Computed values

Formula, Space group, Theory, Mean atomic volume [Å3/atom], expt.
LaBiIn2O6, P-6m2, DFT-PBEsol, 15.3, -
PdCu, Pmmn, DFT-PBEsol, 13.1, PdCu (Pm-3m): volume 13.34 Å³/atom (diffraction)
MgCdZn4S2Se4, P1, MACE-MPA-0 (machine-learned potential), 24.0, -
Fe2Ir4Cu3, C2/m, PET-OMat-S (machine-learned potential), 13.1, -